HfZrTa2S8 (P2/m, monoclinic) by DFT-LDA → electronic DOS in a window of about ±0.4 eV centered on the Fermi energy 0.352 states/eV per atom
ZrTiGe2 (Amm2, orthorhombic) by MS2 → electronic DOS in a window of about ±0.4 eV centered on the Fermi energy 0.486 states/eV per atom
CdHgAs4 (F222, orthorhombic), superlattice with 1/1 periodicity by DFT (PBEsol) → electronic DOS in a window of about ±0.4 eV centered on the Fermi energy 0.129 states/eV per atom
Heusler Ni2MnIn by LAK → electronic DOS in a window of about ±0.4 eV centered on the Fermi energy 0.537 states/eV per atom, spin polarization around the Fermi energy -43.42 %, largest local spin magnetic moment μ_spin 3.868 μ_B; vs measured: ordered moment = 3.7 μB (for Mn, 15 K, XMCD)
IrPt2Cu3 (P3m1) by DFT (PBEsol) → electronic DOS in a window of about ±0.4 eV centered on the Fermi energy 0.823 states/eV per atom, spin polarization around the Fermi energy -1.80 %, largest local spin magnetic moment μ_spin 0.260 μ_B
SrNaIn2 (Fm-3m, cubic) by revPBE+D3(BJ) → electronic DOS in a window of about ±0.4 eV centered on the Fermi energy 0.505 states/eV per atom
TiTaW (Imma) by r2SCAN meta-GGA (remark: doubtful) → electronic DOS in a window of about ±0.4 eV centered on the Fermi energy 0.756 states/eV per atom
CaCdAsH (P4/mmm, tetragonal), superlattice with 2/2 periodicity by DFT (PBEsol) (remark: doubtful) → electronic DOS in a window of about ±0.4 eV centered on the Fermi energy 0.177 states/eV per atom
Li2FeO2 (P-3m1, trigonal) by WC → electronic DOS in a window of about ±0.4 eV centered on the Fermi energy 0.335 states/eV per atom, spin polarization around the Fermi energy -99.98 %, largest local spin magnetic moment μ_spin 3.527 μ_B
HfCrCN (P3m1, trigonal) by r2SCAN meta-GGA (remark: not the ground state) → electronic DOS in a window of about ±0.4 eV centered on the Fermi energy 0.438 states/eV per atom, spin polarization around the Fermi energy 44.84 %, largest local spin magnetic moment μ_spin 2.113 μ_B
SrAl4 (I4/mmm, tetragonal) by DFT-LDA → electronic DOS in a window of about ±0.4 eV centered on the Fermi energy 0.293 states/eV per atom
Ta2TiCN2 (Pm, monoclinic) by optB88-vdW → electronic DOS in a window of about ±0.4 eV centered on the Fermi energy 0.422 states/eV per atom